DFT results

## Pt2MnSc (space group P4/mmm, No. 123), Mo_{Mn}, 1-in-8 replacement
DFT-r2SCAN results
density of states within about 0.4 eV of the Fermi energy: 0.341 states/eV per atom
spin polarisation near the Fermi level: -54.68 %
largest on-site spin moment: 4.158 μB

## Pd5MnAs (space group P4/mmm, No. 123), Mn_{i}^{0}, periodic cell with 28 atoms
MS-B86bl results
density of states within about 0.4 eV of the Fermi energy: 0.288 states/eV per atom
spin polarisation near the Fermi level: 32.18 %
net spin magnetic moment per cell: 23.6 μB
largest on-site spin moment: 4.212 μB

## NiCo3Fe4B4 (space group Amm2, No. 38), Ru_{Fe} (site 2 of 3), 1-in-12 replacement
DFT-r2SCAN results
density of states within about 0.4 eV of the Fermi energy: 0.549 states/eV per atom
spin polarisation near the Fermi level: -47.90 %
net spin magnetic moment per cell: 40.23 μB
largest on-site spin moment: 2.643 μB

## V2MgO4 (space group I41/amd, No. 141)
vdW-DF2 results
remark: not the ground state
density of states within about 0.4 eV of the Fermi energy: 0.581 states/eV per atom
spin polarisation near the Fermi level: 91.20 %
largest on-site spin moment: 1.825 μB
lab value: ordered moment = 0.7 μB (for V, neutron diffraction)

## TaHf2Se3Te3 (space group P3m1, No. 156), Te_{i}^{0}, periodic cell with 36 atoms
r2SCAN+D3(BJ) results
remark: doubtful: a reported test of magnetic order or of stability may not show what is said of it
density of states within about 0.4 eV of the Fermi energy: 0.274 states/eV per atom

## Al5Ag7Y (space group C2, No. 5)
optB88-vdW results
density of states within about 0.4 eV of the Fermi energy: 0.298 states/eV per atom

## Al4W (space group Cm, No. 8), Mo_{W} (10-fold site), 1-in-6 replacement
DFT-HSE06 results
density of states within about 0.4 eV of the Fermi energy: 0.249 states/eV per atom

## Al4Ni3Co2Ti (space group P4mm, No. 99)
vdW-DF2 results
density of states within about 0.4 eV of the Fermi energy: 0.663 states/eV per atom